Calculated properties

PET-OMat-S (machine-learned potential) predicts that ordered Al0.75Ga0.25H3 in R-3m, #166 has a V/N of 12 Å³ per atom.

PBE gives the (100) In2AlN3 surface in Cmc21, #36 (film thickness 10.3 Å) an average distance from each atom to its closest neighbor of 1.980 Å, a separation of the film's two opposite outermost atomic planes of 8.344 Å and a separation of the closest pair of atoms of 1.890 Å.

PW91 predicts that VFePd3Ni3 in P-4m2 has a DOS within ~0.4 eV of EF of 1.040 states/eV per atom, a spin polarization near EF of -18.58 % and a largest local magnetic moment (spin contribution) of 3.064 μB.

HSE06 gives Na2ClF in P4/mmm, #123 a calculated Eg of 6.8 eV.

WC gives the (0001) surface of hcp Ag in P63/mmc (7.2 Å film) an E_vac − EF of 4.6 eV. Measurements on Ag (Fm-3m) find a work function of 4.74 eV.

LDA gives BaS2 in C2/c, #15 an electron effective mass of 0.36 m0.

PW91 predicts that the (0001) surface of rhombohedral Sb in R-3m (7.3 Å film) has a DOS within ~0.2 eV of EF of 0.095 states/eV per atom.

r²SCAN+rVV10 predicts that rock-salt ZrN in Fm-3m has a V/N of 12 Å³ per atom. Measurements on it find a volume of 11.99 Å³/atom (diffraction).

PBE gives the (010) surface of AuCuSn8 in C222 (17.7 Å film) an E_vac − EF of 4.0 eV.

optB88-vdW gives the (100) HfNiSi2 surface in Pmn21, #31 (film thickness 7.7 Å) an E_vac − EF of 4.3 eV.

r²SCAN predicts that SrCaMg2O8 in P-1 has a calculated Eg of 3.6 eV.

PBE+D3(BJ) predicts that a freestanding sheet of ordered Mg0.5Hg0.5I2 in P21/m, #11 (1L nanosheet) has a cleavage energy of 0.2 J/m².